At the DFT (PBEsol) level, NaSb (P4/mmm) (lattice parameters set to NaBi values) shows an average DOS within approximately ±0.2 eV of the Fermi level of 0.414 states/eV per atom and a mean Fermi velocity ⟨v_F⟩ of 9.597 10⁵ m/s.
According to DFT (r2SCAN), ZrAg5Sn2 (Pmm2) (+2% (100) biaxial strain, out-of-plane dimension fixed) has an average DOS within approximately ±0.2 eV of the Fermi level of 0.423 states/eV per atom, an elastic strain energy of 8.957 meV/atom and an average in-plane normal stress (+ tensile, − compressive) of 3.509 GPa.
According to MACE-MPA-0 (machine-learned potential), BaSrZrTiO6 (Pmm2) has a volume of 14.1 Å^3/atom.
At the DFT (PBEsol) level, Al4HfZrC5 (R3m) shows a volume of 11.8 Å^3/atom.
According to r2SCAN+D3(BJ), CuBiSeCl2 (Cmcm) has a volume of 22.6 Å^3/atom.
At the rigid-ion Morse (force field) level, Sn2GeSiO8 (I-4) shows a volume of 10.5 Å^3/atom.
According to DFT (PBEsol), PdNiAgIn2 (P3m1) has an a-axis length of 4.353 Å, a c of 5.397 Å, a density of 9.424 g/cm³, an average nearest-neighbor distance ⟨d_NN⟩ of 2.625 Å, a smallest first-neighbour distance of palladium of 2.687 Å and a distance from palladium to the furthest atom in its first coordination sphere of 2.897 Å.
According to DFT (PBE), NbMo (Cmmm) (+1.5% biaxial strain in the (100) plane) has a theoretical bandgap energy of 0.00 eV.
According to DFT (r2SCAN), LuAP (LuAlO3) (Imma) (under +4.5% shear between [100] and [010]) has an effective mass of electrons of 0.76 m0.
At the DFT (PBEsol) level, Pb3SeTe2 (P-3m1) shows an a-axis length of 4.476 Å, a c of 10.95 Å, a density of 8.353 g/cm³ and an average nearest-neighbor distance ⟨d_NN⟩ of 3.141 Å.
At the DFT (r2SCAN) level, Ti2W2AlC3 (P3m1) (uniaxial strain ε = +1% along [0001]) shows an average Poisson strain of -0.207 %.
Experiment gives CsYCdSe3 (Cmcm) an optical gap of 2.54 eV (for light along the 11.1 Å axis, at an unstated temperature, by optical absorption, on a single crystal). At the HSE06@PBE level, CsYCdSe3 (Cmcm) shows a theoretical smallest direct gap of 2.946 eV.
At the DFT (PBE) level, Na3GaO3 (C2/m) shows a theoretical bandgap energy of 2.49 eV.
At the r2SCAN+rVV10 level, Bi2In4SeTe8 (Cm) shows a theoretical bandgap energy of 0.26 eV.
According to DFT (r2SCAN), KYO2 (R-3m) (remark: without LO-TO splitting) has a top zone-centre optical mode of 480 cm^-1.
At the DFT (PBEsol) level, CuAlCr4S8 (F-43m) (+2% biaxial strain in the (111) plane, other dimensions held) shows an average nearest-neighbor distance ⟨d_NN⟩ of 2.321 Å, a smallest first-neighbour distance of aluminum of 2.295 Å and a distance from aluminum to the furthest atom in its first coordination sphere of 2.310 Å.
At the DFT (PBEsol) level, Mn2PtNi (Cmmm) shows an average DOS within approximately ±0.2 eV of the Fermi level of 0.646 states/eV per atom, a mean Fermi velocity ⟨v_F⟩ of 3.870 10⁵ m/s, a spin polarization near the Fermi level of -26.92 % and a largest local magnetic moment (spin contribution) of 3.478 Bohr magnetons.
According to rVV10, ordered W0.5Mo0.5Te2 (P-6m2) has a G_H of 27.72 GPa, a Hill-averaged Young's modulus of 67.69 GPa, a c11 of 117.3 GPa, a c12 of 28.56 GPa and a c13 of 14.21 GPa.
At the AM05 level, VW7N8 (P3m1) (uniaxial strain ε = +1.5% along [0001]) shows an average DOS within approximately ±0.4 eV of the Fermi level of 0.437 states/eV per atom.
According to DFT (PBEsol), SrYbMg4Sb4 (P2/m) (remark: doubtful) has a G_H of 26.68 GPa, a Hill-averaged Young's modulus of 66.16 GPa, a ν_VRH of 0.240, a polycrystalline P-wave velocity of 3.969 km s⁻¹, a S-wave velocity of the polycrystalline material of 2.322 km s⁻¹ and a Debye temperature Θ_D from the average sound velocity of 251.4 K.
According to DFT (PBEsol), bismuth antimonide (BiSb) (R3m) has a bulk elastic modulus of 43 GPa.
At the DFT-LDA level, FeNiO2 (C2/m) (-0.5% uniaxial strain along [010]) shows a largest local magnetic moment (spin contribution) of 3.152 Bohr magnetons.
At the DFT (PBEsol) level, titania (TiO2) (P21/c) (lattice parameters set to HfO2 values) (remark: doubtful: a control may not isolate what it is meant to, or may not be quite as described) shows an average nearest-neighbor distance ⟨d_NN⟩ of 1.851 Å and a mean Ti-site bond distance (CN = 7) of 2.179 Å.
At the DFT (PBE) level, Cu2InSn (P4/mmm) (remark: doubtful: it includes the strain energy of another functional's geometry) shows a formation energy of 0.26 eV per atom.
According to GLLB-SC, KBiTi2O6 (Fm-3m) (external pressure of 6 GPa) has an effective mass of electrons of 0.37 m0.
According to SCAN, Ba3FeN3 (P63/m) has a theoretical bandgap energy of 0.27 eV.
At the DFT (r2SCAN) level, GaBGeO (P3m1) (external pressure of 10 GPa) shows an average DOS within approximately ±0.2 eV of the Fermi level of 0.152 states/eV per atom.
According to DFT (r2SCAN), NaMn2InTe4 (I-42m) (uniaxial strain ε = +1.5% along [110]) has a largest local magnetic moment (spin contribution) of 4.331 Bohr magnetons.
In the lab, TlBr (Pm-3m) shows a smallest direct gap of 3.02 eV. According to DFT (r2SCAN), TlBr (F-43m) has a theoretical smallest direct gap of 3.320 eV.
At the DFT (PBE) level, a 2D sheet of tin(IV) selenide (SnSe2) (in-plane uniaxial ε = +2.4%, ⊥ shortest lattice translation, other dimensions kept constant) shows an ionization potential (IP) of 6.09 eV.
According to PBE+D3(BJ), SnSSe (P-3m1) (lattice parameters set to WSSe values) has an average nearest-neighbor distance ⟨d_NN⟩ of 2.578 Å and a mean Sn-site bond distance (CN = 6) of 2.763 Å.
According to PET-OMat-S (machine-learned potential), VRu5Co4 (P4/mmm) has a formation energy of 0.19 eV per atom.